formula	space group	observed	functional	remark	result
TaIr3Al2	P4/mmm	-	DFT-r2SCAN	-	formation energy from the elements -1.0 eV/atom
NaAuSrSe2	P2/c	-	MACE-MPA-0 (machine-learned potential)	without LO-TO splitting	maximum zone-center phonon frequency (no LO-TO splitting) 225 cm⁻¹
RbLiMgSe2	I-4m2	-	DFT-PBEsol	-	atomic volume 26 Å^3/atom
VP2	C2/m	a = 8.463, b = 3.105, c = 7.169 Å (Rietveld refinement of powder XRD, on the paper's own axes), density = 4.557 g/cm³ (X-ray)	DFT-r2SCAN	-	unit-cell parameter a 8.411 Å; lattice parameter b 3.112 Å; lattice parameter c 7.156 Å; ρ_calc 4.586 g cm⁻³; mean distance to the closest neighbouring atom 2.370 Å; angle between the a and c axes of the conventional cell 119.2 °